Formula  Space group  Case  Functional  Mean atomic volume [Å³/atom]  measured
half-Heusler TiPtGe  F-43m  +1.6% biaxial strain in the (001) plane  r2SCAN  17.8  -
lanthanum rhodium zinc boride (LaRh2Zn2B)  #123  -  HSE06  16.4  -
cesium niobium chloride (CsNbCl6)  #148  at 4 GPa  r2SCAN  24.9  -
copper zinc tin selenide (Cu2ZnSnSe4)  #121  uniaxial strain ∥ [110]: -0.8%  HSE06  23.3  unstrained Cu2ZnSnSe4 (I-42m): volume = 22.93 Å³/atom (diffraction)
Ba2Zn2GeSn  P-6m2  -  r2SCAN  29.7  -
ordered In0.6Al0.4P  #119  -  GFN1-xTB (tight binding)  24.4  -
titanium tantalum silicide (TiTa3Si2)  #42  -  PBEsol  15.6  -
strontium selenide (SrSe3)  #7  -  r²SCANh+SOC  29.1  -